Computed values

* B2 RuAl (Pm-3m): PBEsol V/N 13 Å³ per atom; vs experimental value: volume 13.39 Å³/atom (diffraction)
* NiGaF5 (Cmcm): PBE+U net spin moment 0.0 μ_B/atom